Calculated properties

* TaAuNi2 (I4/mmm), on the lattice of TaRhNi2: DFT (LDA) magnetic moment per atom 0.00 μ_B/atom
* TiVS2Te2 (P-6m2), on the lattice of TiMoS2Te2: optB88-vdW magnetic moment per atom 0.17 μ_B/atom
* RuCo$_8$ (I4/mmm, #139): DFT-HSE06 (remark: doubtful: the cell isn't fully relaxed) magnetic moment per atom 1.94 μ_B/atom
* Fe5Co (Cmmm): PBEsol+SOC magnetic moment per atom 2.35 μ_B/atom
* NiPt$_5$Fe$_2$ (I4/mmm, #139), under biaxial strain of -3.6% in the (001) plane: HISS magnetic moment per atom 1.25 μ_B/atom
* thortveitite-type Mn$_2$As$_2$O$_7$: DFT-HSE06 (remark: not the ground state) magnetic moment per atom 0.91 μ_B/atom
* CaCoS2O8 (C2/m): r2SCAN+rVV10 magnetic moment per atom 0.25 μ_B/atom
* ErCoZn (Imma, #74): DFT-r2SCAN (remark: doubtful: it relaxed to a cell whose proportions differ from the given one's by over 8%) magnetic moment per atom 1.41 μ_B/atom
* NiZrF6 (Fm-3m), +0.75% biaxial strain in the (001) plane: AM05 magnetic moment per atom 0.25 μ_B/atom
* FeTaO$_4$ (I$\bar{4}$m2, #119), -3.6% biaxial (001) strain at constant perpendicular cell length: r2SCAN+rVV10 magnetic moment per atom 0.00 μ_B/atom
* CaMn$_2$P$_2$ (P2$_1$/m, #11): DFT-HSE06 (remark: doubtful: it relaxed to a cell whose proportions differ from the given one's by over 8%) magnetic moment per atom 2.00 μ_B/atom
* CrPdNi$_4$ (F$\bar{4}$3m, #216): DFT-r2SCAN (remark: not the ground state) magnetic moment per atom 1.05 μ_B/atom
* FePd (I4$_1$/amd, #141), under biaxial strain of +0.5% in the (001) plane: DFT (LDA) magnetic moment per atom 1.56 μ_B/atom; vs experimental value: unstrained FePd (alloy, Fm-3m): saturation moment per atom 1.685 μB (magnetic induction)
* D03 Fe$_3$Al, under biaxial strain of +3.6% in the (111) plane: DFT (LDA) magnetic moment per atom 1.59 μ_B/atom; vs experimental value: unstrained Fe3Al (Fm-3m): saturation moment per atom 1.3 μB
* SrCr$_2$C$_2$ (I4/mmm, #139): N12 magnetic moment per atom 0.00 μ_B/atom
* Ni$_2$SiO$_4$ spinel, under biaxial strain of -1.6% in the (110) plane: DFT-HSE06 magnetic moment per atom 0.57 μ_B/atom
* Cd3Mn3Se4Te2 (P3m1): DFT-PBEsol (remark: not the ground state) magnetic moment per atom 1.24 μ_B/atom
* NbW$_4$TiC$_6$ (P$\bar{6}$m2, #187): DFT-PBEsol magnetic moment per atom 0.04 μ_B/atom
* Co$_4$Ni (Immm, #71): DFT-HSE06 (remark: doubtful: the cell isn't fully relaxed) magnetic moment per atom 1.75 μ_B/atom
* TiAuCl$_6$ (P$\bar{1}$, #2): HSE06+D3(BJ) magnetic moment per atom 0.12 μ_B/atom
* BaSrLaRuO$_6$ (R3, #146), +3% [11$\bar{2}$0] uniaxial strain: DFT-HSE06 (remark: not the ground state) magnetic moment per atom 0.30 μ_B/atom
* Sr$_2$RuGaO$_6$ (Fm$\bar{3}$m, #225): SCAN+rVV10 (remark: not the ground state) magnetic moment per atom 0.30 μ_B/atom
* CrGaNbVO$_8$ (Cm, #8): HLE17 magnetic moment per atom 0.25 μ_B/atom
* LaMnFeSn2 (I-4m2): DFT-PBEsol (remark: not the ground state) magnetic moment per atom 1.08 μ_B/atom
* CrFe$_2$GaC (P4/mmm, #123): DFT-HSE06 magnetic moment per atom 1.70 μ_B/atom
* Gd$_3$AlC (Pm$\bar{3}$m, #221), under biaxial strain of -3.6% in the (001) plane: DFT-HSE06 magnetic moment per atom 4.24 μ_B/atom
* WCo$_4$Al$_3$ (I4/mmm, #139): DFT-r2SCAN magnetic moment per atom 0.38 μ_B/atom
* Eu$_2$PdPtGe$_6$ (Amm2, #38): PBEsol+U magnetic moment per atom 1.40 μ_B/atom
* MnIr$_3$ (P4/mmm, #123), under biaxial strain of +2.25% in the (110) plane: WC (remark: not the ground state) magnetic moment per atom 0.00 μ_B/atom
* NiWO$_4$ (P2/c, #13), under biaxial strain of -2% in the (001) plane: PBEsol+SOC (remark: not the ground state) magnetic moment per atom 0.33 μ_B/atom
* Na$_2$RuBr$_6$ (Fm$\bar{3}$m, #225): OFR2 magnetic moment per atom 0.22 μ_B/atom
* Ta$_2$CrMn$_2$V (C2/m, #12): BLYP magnetic moment per atom 0.27 μ_B/atom